Crystal	Symmetry	Functional	Volume per atom [Å3/atom]	observed
Pb5SSe4	R3m	GGA-PBEsol	35.7	-
Eu2O2Se	P-3m1	SevenNet-l3i5 (machine-learned potential)	19.4	-
cubic barium zirconate	-	WC	14.7	volume = 14.73 Å³/atom (diffraction)
orthorhombic Mg2GeO4 (magnesium orthogermanate)	Imma	HISS	10.1	Mg2GeO4 (Fd-3m): volume = 10.01 Å³/atom (diffraction)